{"formula": "rhombohedral CaMnN₂", "sg": "R3̄m, No. 166", "xc": "HSE", "volume [Å^3/atom]": 10.8}
{"formula": "cubic Laves phase LaAl₂", "xc": "BEEF-vdW", "volume [Å^3/atom]": 22.4}
{"formula": "tetragonal BaAl₄", "sg": "I4/mmm, No. 139", "xc": "r2SCAN+rVV10", "volume [Å^3/atom]": 23.4}
{"formula": "Tl2HgSb2Te5", "sg": "P3m1", "xc": "r2SCAN+rVV10", "volume [Å^3/atom]": 33.7}
{"formula": "Li4ZnF6", "sg": "R3", "xc": "r²SCAN", "volume [Å^3/atom]": 9.2}
{"formula": "orthorhombic Sc₂NiB₂", "sg": "Immm, No. 71", "xc": "r²SCAN", "volume [Å^3/atom]": 12.2}
{"formula": "CrO(OH)", "sg": "Pna21", "xc": "r2SCAN+U", "volume [Å^3/atom]": 7.8, "expt.": "CrO(OH) (Pmn21): volume = 7.70 Å³/atom (diffraction)"}
{"formula": "tetragonal Rh₂MnGe", "sg": "I4/mmm, No. 139", "xc": "r²SCAN", "volume [Å^3/atom]": 13.8}
{"formula": "thorite (ThSiO₄)", "xc": "r²SCAN", "volume [Å^3/atom]": 13.5, "expt.": "volume = 13.39 Å³/atom (diffraction)"}
{"formula": "Cs3RhF6", "sg": "Fm-3m", "xc": "r²SCAN", "volume [Å^3/atom]": 21.4}
{"formula": "orthorhombic Li₂Cu₃SiP", "sg": "Cmcm, No. 63", "xc": "r²SCAN", "volume [Å^3/atom]": 14.1}
{"formula": "Cs2Cu3Si3P6", "sg": "R32", "xc": "r²SCAN", "volume [Å^3/atom]": 20.3}